First-principles data

formula, space group, system, functional, remark, result, measured
CdMg2O3, "P-3m1, #164", -, r²SCAN, -, "BTE-calculated LTC along the a axis at 300 K using r2SCAN 11.65 W/(m K); κL along b at 300 K (r2SCAN, phonon BTE) 11.65 W/(m K); phonon thermal conductivity along the c axis at 300 K from r2SCAN Boltzmann transport calculations 7.92 W/(m K); phonon mean-free-path at a normalised accumulated thermal conductivity of 0.5 at 300 K (Peierls–Boltzmann equation, r²SCAN) 14.8 nm; Tr(κL)/3 of the isotopically pure material at 300 K (BTE, r2SCAN functional) 10.75 W/(m K); r2SCAN BTE 4ph share of heat-carrying phonon scattering at T = 300 K 7.3 %", -
GeTe3, "P3m1, #156", -, r²SCAN, -, atomic volume 31.0 Å^3/atom, -
Ga2Al4O9, P-3c1, temperature: 300, Boltzmann equation in r2SCAN, -, "Tr(κL)/3 (r2SCAN, T = 300 K) 15.6 W/(m K); minimum over directions of the lattice thermal conductivity κl at 300 K from r2SCAN Boltzmann transport 14.56 W/(m K); ratio of κL in the most conductive direction to that in the least conductive at 300 K (Boltzmann transport, r²SCAN) 1.22; r2SCAN BTE mode-averaged phonon linewidth normalized by frequency at 300 K 1.13 %; fractional contribution of intermode tunnelling to κph at T = 300 K from the phonon Boltzmann equation in r2SCAN 5.14 %", -
gallium mononitride, -, -, Slack's formula on r2SCAN's elastic constants, -, lattice thermal conductivity estimated with the Slack equation at 300 K 43.2 W/(m K), thermal conductivity 2.3 W/(cm K) (bulk)
Sn2Bi4Pb5Te13, "P-1, #2", "temperature: 600, bands: hse06, carriers: electrons, doping: 19", perturbation theory (r2SCAN), -, high-frequency dielectric constant used as input to AMSET 26.2, -
SrSn2As2, R-3m, -, r²SCAN, -, atomic volume 28.0 Å^3/atom, volume 27.27 Å³/atom (diffraction)
ScAgBa2O4, "P4/mmm, #123", -, an optimally tuned hybrid with spin-orbit coupling, -, computed band gap 3.68 eV, -
Bi8SnSe, "R3m, #160", -, r2SCAN+rVV10, "only rough, in a semimetal", second-largest principal plasma energy ħω_p as a fraction of the largest 1, -
ZrBa2PoO6, "Fm-3m, #225", -, r²SCAN, -, heat of formation -2.75 eV per atom, -
Ni8Pt, I4/mmm, (110) surface, r²SCAN, -, E_surf 2.39 J/m2, -
Al4MgSrC4, "P2/m, #10", -, r²SCAN, -, heat of formation -0.16 eV per atom, -
NH4Ga3F9, P63mc, -, r²SCAN, -, variation of reflectance R with polarisation at 633 nm 12 points; avg. imaginary dielectric constant from band-to-band transitions (800–2500 nm) 5.6; ⟨σ_abs⟩/V over the 700–1350 nm band for a small sphere in H₂O 52.3 μm² per μm³; ⟨σ_abs⟩/V over the 400–700 nm band for a small sphere in H₂O 2.7 μm² per μm³, -
AlGaAuAgTe4, "I-4, #82", "temperature: 600, bands: hse06, carriers: holes, doping: 19", perturbation theory (r2SCAN), -, high-frequency dielectric constant used as input to AMSET 10.3, -
Ga2Se5, "I4/m, #87", -, vdW-DF-cx, -, atomic volume 23.9 Å^3/atom, -
DyCuZnSi2, I-4m2, -, r²SCAN, -, heat of formation -0.51 eV per atom, -
CuCa5O6, "C2/m, #12", -, "r2SCAN+U with the gap of HSE06, with independent particles", -, extinction coefficient k of the film at 193 nm 0.15; film refractive index at 193 nm 2.28, -
Sn3AsTe2, "P-3m1, #164", -, r2SCAN+rVV10, -, heat of formation -0.19 eV per atom, -
SnFe2Nb2Te, "P-4m2, #115", -, HSE06, -, computed Eg (direct) 1.65 eV, -
strontium metatantalate, "Amm2, #38", -, G0W0 with spin-orbit coupling, -, computed band gap 4.40 eV, "SrTa2O6 (Pnma): band gap 4.4 eV (powder, diffuse-reflection absorption spectroscopy)"
AlTc3Mo4W6, "P4/mmm, #123", -, GGA-PBEsol, -, "ρλ figure of merit 14.2 10⁻¹⁶ Ω m²; (ρλ)_min (best transport axis) 11.2 10⁻¹⁶ Ω m²; ρ × λ (worst-case axis) 30.7 10⁻¹⁶ Ω m²; signed spin polarisation of the current (majority +, minority −) 0.00 %", -
BiCsSb, "C2/m, #12", -, r2SCAN+rVV10, with spin-orbit coupling, decomposition energy (negative if stable) 76 meV/atom, -
2H-NbS2, P63/mmc, -, r2SCAN+rVV10, -, computed band gap 0.15 eV, "band gap 0 eV (2H, a metal, no gap)"
Cs2Cl, "I4/mmm, #139", spin-orbit: if heavy, r²SCAN, -, "phonon-limited electrical resistivity at 300 K in the lowest-resistivity direction 7.99 μΩ cm; ratio of the largest to the smallest principal resistivity 23.80; phonon-limited resistivity at 77 K from the Ziman formula (r2SCAN, including any spin-orbit correction) 2.75 μΩ cm; relative increase in electron-phonon resistivity with temperature at 300 K in r²SCAN (spin-orbit correction included, if any) 0.338 % per K; Drude momentum relaxation time of electrons at 300 K in r2SCAN, with any spin-orbit coupling correction included 107.7 fs; bare plasma frequency from the r2SCAN functional, after any correction for spin-orbit effects 1.97 eV", -
SnTi4Cu5Na10O20, "C2/m, #12", -, r2SCAN+U, -, mass density 4.54 g cm⁻³; decomposition energy (negative if stable) 35 meV/atom, -